Q: What does CHGNet 0.3.0 (machine-learned potential) give for Fe2Co3Pt3 [P-4m2] (+0.8% biaxial strain in the (001) plane)?
A: The mean atomic volume is 13.0 A^3/atom.

Task: estimate the DFT-HSE06 result for LiHS [Ama2] (under +6.75% shear between [001] and [010]).
Answer: computed band gap 4.64 eV

Q: What does PBE0@PBE give for Mg$_3$H$_4$O$_5$ [P-3m1] (-2% uniaxial deformation along [1-100])?
A: The computed band gap is 6.82 eV.

Task: estimate the PET-OMAD-S (machine-learned potential) result for aluminum indium arsenide (AlIn$_5$As$_6$) [Cm] (+1% uniaxial deformation along [010]).
Answer: total energy per atom referenced to zero strain 0.557 meV/atom and uniaxial stress (+ tensile, − compressive) 0.672 GPa

Task: estimate the rev-vdW-DF2 result for vanadium tungsten molybdenum sulfide (V$_2$WMoS$_8$) [P-6m2] (-0.75% (0001) biaxial strain).
Answer: computed band gap 0.00 eV

Q: What does DFT-PBEsol give for lanthanum lutetium aluminum oxide (LaLuAl$_2$O$_6$) [P-3m1] (under 9 GPa)?
A: The mean atomic volume is 11.8 A^3/atom.

Q: What does DFT-PBEsol give for 2H-ZnSe (+1% (0001) biaxial strain) (remark: doubtful)?
A: The average ε$_∞$ is 7.303 and the long-wavelength refractive index n$_∞$ averaged over polarisation directions is 2.702.
In experiments on unstrained ZnSe (F-43m), the refractive index is 2.61 (at 600 nm, CVD material). In experiments on unstrained ZnSe (zinc blende, F-43m), the electronic permittivity is 5.75.

Q: What does WC give for the Co-Pd compound CoPd [R-3m] (+1.5% (10-10) biaxial strain)?
A: The N(E) within ~0.2 eV of E$_F$ is 1.132 states/eV per atom, the ⟨v$_F$⟩ is 3.488 10⁵ m/s, the spin polarization ratio near the Fermi energy is -73.71 % and the largest on-site spin moment is 1.941 Bohr magnetons.
As measured, unstrained CoPd (alloy, Fm-3m) has an ordered moment of 2 μB (for Co, neutron diffuse scattering).

Q: What does DFT-HSE06 give for LaTaO4 [Cmmm]?
A: The computed smallest direct gap is 3.967 eV.

Q: What does DFT (LDA) give for Sc$_2$PCl [Fmmm] (under 3 GPa)?
A: The N(E) within ~0.2 eV of E$_F$ is 0.692 states/eV per atom.

Q: What does PBE+D3(BJ) give for S [P3$_2$21] (under 4.5 GPa)?
A: The harmonic mean of the directional hole effective masses is 0.435 m0.

Task: estimate the DFT-PBE result for Ga2AlNSb2 [P3m1].
Answer: N(E) within ~0.2 eV of E$_F$ 0.253 states/eV per atom

Q: What does revPBE give for NbSi$_6$C$_7$ [R3m]?
A: The N(E) within ~0.4 eV of E$_F$ is 0.149 states/eV per atom.

Q: What does DFT-PBEsol give for the Fe-Co compound Fe$_7$Co [P2/m] (-1% uniaxial deformation along [010])?
A: The longest Co bond length in the first coordination shell is 2.425 Å and the avg. transverse strain ε$_T$ is 0.297 %.

Q: What does DFT-PBEsol give for SrTaNO$_2$ [Pmc2$_1$]?
A: The energy difference ΔE with respect to the I4/mcm phase is -36.09 meV/atom.

Q: What does DFT-r2SCAN give for ScBiTi2O6 [P4/mmm, #123]?
A: The total magnetic moment per atom is 0.00 μB per atom.

Q: What does DFT-PBEsol give for L11 NiCu [R-3m] (+2% biaxial strain in the (0001) plane)?
A: The cell length a is 2.523 Å, the cell length c is 12.04 Å, the D$_{calc}$ is 9.174 g/cc, the average nearest-neighbor distance is 2.480 Å, the shortest Cu–neighbor distance in the first coordination shell is 2.480 Å and the longest Cu bond length in the first coordination shell is 2.523 Å.

Q: What does DFT-PBE give for In$_2$Ga$_2$As$_3$P [P3m1] ((10-10) in-plane biaxial strain of +3%, no out-of-plane cell relaxation)?
A: The total energy per atom referenced to zero strain is 18.49 meV/atom and the average in-plane stress (tensile positive) is 3.549 GPa.

Task: estimate the DFT-PBEsol result for the Co-Cu-Sn compound CoCuSn [P6$_3$/mmc].
Answer: D$_{calc}$ 9.641 g/cc, average nearest-neighbor distance 2.521 Å, cell length a 4.239 Å, cell length c 5.340 Å and average nearest-neighbor distance at the 11-coordinate Sn site 2.673 Å

Task: estimate the DFT-PBEsol result for LaH2F [P6/mmm] (+2% uniaxial strain along [11-20], other dimensions held).
Answer: static ε$_r$ 13.6

Q: What does DFT-r2SCAN give for the Ru-Ir compound Ru$_5$Ir [P-6m2] (+2.4% strain along [1-100], no Poisson relaxation) (remark: doubtful: the k-mesh, or the interpolation on it, may be too coarse)?
A: The N(E) within ~0.2 eV of E$_F$ is 0.790 states/eV per atom.

Q: What does PET-MAD-S 1.6 (machine-learned potential) give for a two-dimensional (2D) nanosheet of C (+2% in-plane uniaxial strain perpendicular to the shortest lattice vector) (remark: without LO-TO splitting)?
A: The ω$_{max}$(Γ) is 1358 1/cm.

Task: estimate the DFT-PBEsol result for YInGa$_4$Al$_2$N$_8$ [Pm] (+2.4% uniaxial deformation along [100]).
Answer: CBM effective mass 0.18 m0

Q: What does SevenNet-l3i5 (machine-learned potential) give for MgBa2TeO6 [Fm-3m]?
A: The mean atomic volume is 14.0 A^3/atom.